Simulation summary

ZrRhSb (space group F-43m) / HSE06+D3 / mean atomic volume: 20 A^3/atom
L12 TiAl3 (space group Pm-3m) / r2SCAN meta-GGA / mean atomic volume: 15 A^3/atom
Pt4Si (space group P4/nmm) / r2SCAN meta-GGA / mean atomic volume: 15 A^3/atom
Cs2KYI6 (space group Fm-3m) / r2SCAN+rVV10 / mean atomic volume: 49 A^3/atom
wurtz-stannite Cu2MgSiS4 / r2SCAN meta-GGA / mean atomic volume: 19 A^3/atom; vs experiment: volume = 18.83 Å³/atom (293 K, diffraction)
Rb2SiF6 (rubidium silicofluoride) (space group Fm-3m) / r2SCAN meta-GGA / mean atomic volume: 16 A^3/atom
Nb4FeSi (space group P4/mcc) / GGA-PBE / mean atomic volume: 16 A^3/atom
Li2CdZnP2 (space group R3m) / r2SCAN meta-GGA / mean atomic volume: 17 A^3/atom
YOBr (yttrium oxide bromide) (space group C2/m) / r2SCAN+D4 / mean atomic volume: 23 A^3/atom
RbInO2 (space group R-3m) / HSE06 hybrid DFT / mean atomic volume: 15 A^3/atom